First-principles data

We ran LDA, of the electrons alone, at long wavelengths on YTiNbO6 (P21/c) and found that its RI is 2.436 and its birefringence is 0.183. We ran r2SCAN, of the electrons alone, at long wavelengths on perovskite CaPbO3 and found that its RI is 2.328 and its birefringence is 0.045. We ran r2SCAN, of the electrons alone, at long wavelengths on Ba(N3)2 (C2/m) and found that its RI is 1.664 and its birefringence is 0.473. When RbAc2CuTeSe3 (Cmcm) is calculated with r2SCAN, of the electrons alone, at long wavelengths, the RI is 2.399 and the birefringence is 0.169. When LuSeCl (P21/m) is calculated with PBE, of the electrons alone, the RI is 1.933 and the birefringence is 0.503. We ran HSE06, of the electrons alone, at long wavelengths on rutile TiO2 (P42/mnm) and found that its RI is 2.453 and its birefringence is 0.215. In the lab, it shows a refractive index of 2.7 (rutile, in air) and a size of the birefringence of 0.287 (rutile, visible). When SrLa4Ti4O15 (P3c1) is calculated with r2SCAN, of the electrons alone, at long wavelengths, the RI is 2.297 and the birefringence is 0.172. When Rb2Nb2OSe5 (P21) is calculated with r2SCAN, of the electrons alone, at long wavelengths, the RI is 2.394 and the birefringence is 0.698. When Ba3Ga3SbSi2O14 (P321) is calculated with r2SCAN, of the electrons alone, at long wavelengths, the RI is 1.791 and the birefringence is 0.018. We ran r2SCAN, of the electrons alone, at long wavelengths on AgPaO3 (R-3c) and found that its RI is 2.280 and its birefringence is 0.033. When NaZnZr2F11 (C2/m) is calculated with r2SCAN, of the electrons alone, at long wavelengths, the RI is 1.489 and the birefringence is 0.018. When Pb2HgO2Br2 (C2/m) is calculated with r2SCAN, of the electrons alone, at long wavelengths, the RI is 2.340 and the birefringence is 0.139. When Ba(SCN)2 (C2/c) is calculated with r2SCAN, of the electrons alone, at long wavelengths, the RI is 1.772 and the birefringence is 0.292. When θ-Al2O3 is calculated with r2SCAN, of the electrons alone, at long wavelengths, the RI is 1.724 and the birefringence is 0.010. Experimentally, Al2O3 (ruby, R-3c) has a refractive index of 1.77 (ruby). Experimentally, Al2O3 (sapphire, R-3c) has a size of the birefringence of 0.008 (single crystal, at 1053 nm). We ran r2SCAN, of the electrons alone, at long wavelengths on BaRe2O8 (I4/m) and found that its RI is 1.527 and its birefringence is 0.008. When BeMoO4 (I-4) is calculated with r2SCAN, of the electrons alone, at long wavelengths, the RI is 1.587 and the birefringence is 0.001. When Na4B2O5 (C2/c) is calculated with r2SCAN, of the electrons alone, at long wavelengths, the RI is 1.534 and the birefringence is 0.053. When Na4LiIO6 (C2/m) is calculated with r2SCAN, of the electrons alone, at long wavelengths, the RI is 1.662 and the birefringence is 0.029. When MoTeO6 (Pc) is calculated with r2SCAN, of the electrons alone, at long wavelengths, the RI is 2.358 and the birefringence is 0.273. We ran r2SCAN, of the electrons alone, at long wavelengths on Na3TaO4 (C2/m) and found that its RI is 1.751 and its birefringence is 0.090. We ran r2SCAN, of the electrons alone on LiLuO2 (R-3m) and found that its RI is 1.921 and its birefringence is 0.206. When RbNa2O(OH) (I4mm) is calculated with r2SCAN, of the electrons alone, at long wavelengths, the RI is 1.667 and the birefringence is 0.046. When LuMgF5 (Pmma) is calculated with r2SCAN, of the electrons alone, at long wavelengths, the RI is 1.444 and the birefringence is 0.013. We ran r2SCAN, of the electrons alone, at long wavelengths on rorisite (CaClF) and found that its RI is 1.700 and its birefringence is 0.029. Experiment gives it a refractive index of 1.668 (rorisite, at 589 nm, in the basal plane). We ran r2SCAN, of the electrons alone, at long wavelengths on Rb7CaLu6F27 (Imm2) and found that its RI is 1.404 and its birefringence is 0.010. When BaLa2MgO5 (I4/mcm) is calculated with r2SCAN, of the electrons alone, at long wavelengths, the RI is 2.057 and the birefringence is 0.085. When AgScMo2O8 (P-3m1) is calculated with r2SCAN, of the electrons alone, at long wavelengths, the RI is 1.928 and the birefringence is 0.139. When α-LiGaO2 is calculated with r2SCAN, of the electrons alone, at long wavelengths, the RI is 1.861 and the birefringence is 0.147. Measurements on LiGaO2 (Pna21) find a refractive index of 1.7617 (single crystal, at 620 nm, greatest principal value). When Ca3B2N4 (Cmce) is calculated with r2SCAN, of the electrons alone, at long wavelengths, the RI is 1.990 and the birefringence is 0.036. When NaInSe2 (R-3m) is calculated with r2SCAN, of the electrons alone, at long wavelengths, the RI is 2.544 and the birefringence is 0.403. When anti-La2O3-type Mg3N2 is calculated with r2SCAN, of the electrons alone, at long wavelengths, the RI is 2.239 and the birefringence is 0.146. In experiments on Mg3N2 (Ia-3), the refractive index is 2.3 (film, at 886 nm, spectroscopic ellipsometry). We ran r2SCAN, of the electrons alone, at long wavelengths on Na2MgSiS4 (I-4) and found that its RI is 1.909 and its birefringence is 0.002.